Simulation summary

Calculations on rhombohedral Fe$_{2}$O$_{3}$ (0001) in R-3c, No. 167 (d$_{slab}$ = 4.4 Å) with GGA-PBE (remark: doubtful) yield a work function of 3.95 eV. In the lab, it shows a work function of 4.5 eV (α, single crystal, (0001) face, ion-bombarded surface). With GGA-PBEsol, we obtain for MgZnSe2 in R3m an elastic constant C13 of 35.64 GPa, an elastic constant C33 of 96.35 GPa and an elastic constant C44 of 15.99 GPa. Calculations on Mo substituting for Al in B2 RhAl (12.5% Mo doping) with GGA-PBE yield a density of states within about 0.4 eV of the Fermi level of 0.619 states/eV per atom, a spin polarisation near the Fermi level of 28.54 %, a net spin moment of the cell of 2.332 μB and a largest spin moment on one atom of 1.092 μB. Calculations on tetragonal GaRu$_{3}$ in I4/mmm, No. 139 with MACE-MPA-0 (machine-learned potential) yield a formation energy of 0.01 eV/atom. Calculations on the (010) surface of In2GaAsSb2 in Imm2 (20.2 Å film) with GGA-PBE (remark: doubtful: the k-points may have missed a band edge, or a crossing of bands) yield an ionization potential of 4.52 eV. With GGA-PBEsol, we obtain for a neutral P-on-Al antisite in AlInPSb in Pmm2 (32-atom cell) a mean outward shift of the defect site's first shell of neighbours of -0.008 Å and a largest shift of a host atom of 0.240 Å. With EAM (force field), we obtain for tetragonal Cu$_{2}$NiCo (100) in I-4m2, No. 119 (d$_{slab}$ = 3.5 Å) a surface energy of 1.77 J/m2. With HSE06@PBE, we obtain for the (010) surface of SnGe2C3 in Imm2 (20.0 Å film, hydrogen-capped) an ionization potential of 4.73 eV. Calculations on a neutral Sn-on-Te antisite (next to 5 Pb and 1 Sn) in monoclinic SnPb$_{4}$Te$_{5}$ in C2/m, No. 12 (relative to the pure elements, supercell of 30 atoms) with LDA (remark: doubtful: it includes the strain energy of another functional's geometry) yield a formation energy of 1.56 eV. With PBE0@PBE, we obtain for α-GeTe (11-20) in R3m, No. 160 (d$_{slab}$ = 4.2 Å) an ionization potential of 4.95 eV. Calculations on the (11-20) surface of InAlNSb in P3m1 (3.9 Å film) with r²SCAN yield an ionization potential of 5.33 eV. Calculations on cubic HgTe in F-43m, No. 216 with r²SCAN yield a volume of 35.5 Å³/atom. Experiment gives HgTe (F-43m) a volume of 34.01 Å³/atom (diffraction).